Simulation summary

Compound, Space group, Case, Functional, Mean atomic volume [A^3/atom], experiment
LuScCu2O4, "P-3m1, #164", -, MACE-MPA-0+D3(BJ) (machine-learned potential), 13.6, -
Mo2Cr3Fe, "R-3m, #166", at 4 GPa, r2SCAN, 12.4, -
Ca6Mg2CuAg3, "I4mm, #107", -, r2SCAN, 26.6, -
TaTi2C3, "P4/nmm, #129", -, r2SCAN, 10.5, -
3R-silver gallate, -, -, r2SCAN, 12.0, "AgGaO2 (Pna21): volume 13.59 Å³/atom (293 K, diffraction)"
Sc2SnSe4, "C2/m, #12", -, r2SCAN, 26.6, -
Pb7Si3C4, "R3m, #160", -, PET-MAD-S 1.6 (machine-learned potential), 22.5, -
MgAg2SiSe4, "I-42m, #121", -, PBEsol, 24.6, -
Cs4SnPbSb4, I222, -, PBEsol, 46.5, -
ScSnTe, P4/nmm, at 2 GPa, PBEsol, 23.5, -
TaWSe3S, "Pm, #6", +1.5% biaxial strain in the (001) plane, rVV10, 21.8, -
A15 V3Au, "Pm-3n, #223", +2.4% biaxial strain in the (001) plane, MACE-MPA-0 (machine-learned potential), 14.9, unstrained V3Au (Pm-3m): volume 15.57 Å³/atom (diffraction)